First-principles data

Calculations on AgMg26O27 in #139 with HSE06 yield a computed band gap E_g of 1.74 eV. As measured, SrAlSiH (P3m1) has a band gap of 0.63 eV (powder, optical absorption). With HSE06, we obtain for SrAlSiH in #156 a computed band gap E_g of 1.12 eV. With r2SCAN+rVV10, we obtain for ZrAu2Zn in #225 a computed band gap E_g of 0.00 eV. With r²SCAN, we obtain for Heusler LiNi2Ge a computed band gap E_g of 0.00 eV. Calculations on BiZn16S15 in I-43m (no spin) with r²SCAN yield a computed band gap E_g of 0.00 eV. With HSE06, we obtain for CuMg26O27 in #139 a computed band gap E_g of 3.27 eV. When GaAs (F-43m) is measured, the band gap is 1.43 eV (bulk). With HSE06, we obtain for zinc-blende GaAs in F-43m a computed band gap E_g of 1.36 eV. With r2SCAN+rVV10, we obtain for Ba2CuO2Cl in #166 a computed band gap E_g of 2.54 eV. With HSE06, we obtain for Ba2AgO2Cl in #166 a computed band gap E_g of 4.03 eV. As measured, CaS (Fm-3m) has a band gap of 4.43 eV. With HSE06, we obtain for rock-salt calcium monosulfide a computed band gap E_g of 3.41 eV. Calculations on Zr2ON2 in #12 with HSE06 yield a computed band gap E_g of 2.89 eV. With r²SCAN, we obtain for BaCa15S16 in #229 a computed band gap E_g of 2.78 eV.